Calculated properties

formula	symmetry	system	method	remark	result	experiment
monoclinic ordered In0.5Al0.5Cl3	C2, #5	-	HSE06+D3	-	shortest Al–neighbor distance in the first coordination shell 2.326 Å; distance from aluminum to the furthest atom in its first coordination sphere 2.333 Å	-
cubic BaCaTaNbO6	F-43m, #216	-	DFT-r2SCAN	-	E_form -3.06 eV per atom	-
FePtPdCu	I-4m2	-	vdW-DF2	-	E_form -0.15 eV per atom	-
orthorhombic FePd4Au	Pmmm, #47	↑↑↓↓ spin order	DFT (LDA)	-	net magnetization 0.00 μB per atom	-
Cu3Au-type PdCu3	-	-	DFT-HSE06	-	bulk modulus B0 140 GPa	-
monoclinic Mn2PdNi6	C2/m, #12	-	MS1	-	density of electronic states g(E) within roughly 0.2 eV on either side of the Fermi level 0.637 states/eV per atom; degree of spin polarisation around EF -55.57 %; largest on-site spin moment 3.722 μB	-
rhombohedral Ba3SeO6	R-3, #148	-	SevenNet-l3i5 (machine-learned potential)	-	average volume per atom 16.6 Å^3/atom	-
rock-salt SnTe	Fm-3m	+0.5% uniaxial strain along [111]	vdW-DF-cx	-	reflectivity at 589 nm 72.65 %; n(589 nm) 3.290; extinction coefficient at 589 nm 5.451; n(193 nm) 1.505; extinction coefficient at 193 nm 2.073	unstrained SnTe (Fm-3m): refractive index = 6.5
tetragonal TiMn2Fe5	I4/mmm, #139	-	DFT-r2SCAN	doubtful	E_form 0.07 eV per atom	-
rhombohedral AlGa3P2As2	R3m, #160	-	PET-OMAD-S (machine-learned potential)	-	average volume per atom 21.4 Å^3/atom	-
monoclinic C8H18N2O4	C2/m, #12	pressurized to 1.5 GPa	r2SCAN+D3(BJ)	doubtful: two programs disagree under rVV10	unit-cell edge length b 6.456 Å	C8H18N2O4 (C2/m): a = 13.17, b = 7.182, c = 5.798 Å (single crystal, 298 K, single-crystal X-ray diffraction, on the paper's own axes)
monoclinic KGdSeS	P2/m, #10	-	SevenNet-l3i5+D3(BJ) (machine-learned potential)	-	E_form -1.92 eV per atom	-